First-principles data

Ca6SnSiO2 [P4/mmm, No. 123], -1.2% biaxial strain in the (110) plane by DFT-r2SCAN -> E_strain 3.243 meV/atom, direction-averaged in-plane stress σ_ip (positive for tension) -1.871 GPa
Ti2Co2SiGe [P2_1/m, No. 11], at 8 GPa by DFT-PBEsol -> mean density of states in a window of roughly ±0.4 eV centred on E_F 0.750 states/eV per atom
Hf3TiRh4Si4 [P-1] by DFT-HSE06 -> mean density of states in a window of roughly ±0.4 eV centred on E_F 0.491 states/eV per atom
plutonium dodecaboride [Fm-3m, No. 225], +3% uniaxial strain along [001], other dimensions held by DFT-HSE06 -> net spin moment 0.36 μB per atom
Co5Ir [P4/mmm, No. 123], -0.5% biaxial strain in the (001) plane by DFT-PBEsol -> cell length a 2.536 Å, c-axis length 10.29 Å, theoretical density 12.21 g cm⁻³, average nearest-neighbour interatomic distance 2.454 Å, min. Ir–1NN distance 2.536 Å, distance from iridium to the furthest atom in its first coordination sphere 2.573 Å
ordered MoS0.5Se1.5 [P3m1, No. 156], -3% biaxial strain in the (0001) plane by HSE06@PBE -> calculated lowest direct bandgap 1.992 eV
Pd2PtCd2Se8 [C2/m] by DFT-r2SCAN -> mean density of states in a window of roughly ±0.4 eV centred on E_F 0.265 states/eV per atom
cubic LuCu5 by r²SCAN+SOC -> E_f -0.19 eV per atom [expt.: formation enthalpy -112.8 kJ/mol (powder, direct synthesis calorimetry)]
Ba2ScFeO6 [Fm-3m] by DFT-r2SCAN -> maximum site-projected spin moment 2.505 Bohr magnetons
YAuPb [P6_3/mmc, No. 194] by rev-vdW-DF2 (remark: doubtful: it relaxed to a cell whose proportions differ from the given one's by over 8%) -> E_f -0.55 eV per atom
InAlBAs3 [P3m1, No. 156], P3m1 order with 33% unlike pairs by GAM -> mean density of states in a window of roughly ±0.4 eV centred on E_F 0.057 states/eV per atom
rhombohedral AgBiSe2 [R-3m], at 3 GPa by MN12-L -> strong optical absorption onset E_onset at 10 μm⁻¹ 1.619 eV, 589 nm reflectivity 56.60 %, refractive index at a wavelength of 589 nm 6.430, 589 nm extinction coefficient 2.013, refractive index at a wavelength of 193 nm 1.103, 193 nm extinction coefficient 1.560
NdNiAl2 [Cmcm], +1% uniaxial strain along [001] by PET-OMat-S (machine-learned potential) -> volume per atom 19.1 A^3/atom
PdOF3 [C2/m, No. 12] by rVV10 -> E_f -0.93 eV per atom
LaNi2S4 [I4_1/a, No. 88], spins ferromagnetic by DFT-HSE06 -> calculated energy gap 0.00 eV
Ni3In2Bi [P6_3/mmc, No. 194] by MACE-MPA-0 (machine-learned potential) -> volume per atom 18.3 A^3/atom